orthorhombic Mo2C by DFT-r2SCAN → shear modulus μ 157 GPa, Young's modulus 402 GPa; vs experimental value: shear modulus = 139 GPa (ultrasonic pulse-echo), Young's modulus = 351 GPa (ultrasonic pulse-echo)
hexagonal RbVI3 (space group P63/mmc, hexagonal) by DFT-PBE → enthalpy of formation -0.89 eV per atom
rhombohedral Li5Co2H13 (space group R-3, rhombohedral) by DFT-PBE → calculated bandgap energy 1.91 eV
hexagonal Na6MnS4 (space group P63mc, hexagonal) by DFT-r2SCAN → enthalpy of formation -1.27 eV per atom
La2Cr2O3Se2 (space group I4/mmm) by DFT-r2SCAN → net magnetization 0.00 μ_B/atom
orthorhombic KBaPtAs (space group Pnma, orthorhombic) by DFT-r2SCAN → calculated bandgap energy 0.00 eV
rhombohedral Ba2FeGeO6 (space group R-3m, rhombohedral) by r2SCAN+U → crystallographic density D_x 6.35 g/cm^3, energy relative to the most stable decomposition products 29 meV/atom
hexagonal AcPO4 (space group P6222, hexagonal) by DFT-r2SCAN → net magnetization 0.00 μ_B/atom
monoclinic LiSbS2 (space group C2/c, monoclinic) by G0W0 with spin-orbit coupling → calculated bandgap energy 0.91 eV
TbCoBeSi (space group Cmcm) by DFT-PBE → shear modulus μ 74.1 GPa, Young's modulus 183 GPa
Cr4Ru3Pt9 (space group I4/mmm) by DFT-PBE → crystallographic density D_x 16.17 g/cm^3, energy relative to the most stable decomposition products 41 meV/atom, atomisation energy per atom 5.59 eV per atom, density of states at the Fermi level 0.95 per eV per atom
V3Cr2OsSi2 (space group P-4m2) by DFT-r2SCAN → max. atomic moment 2.15 μB, saturation magnetization 0.56 T, unsigned degree of spin polarisation at E_F 76 %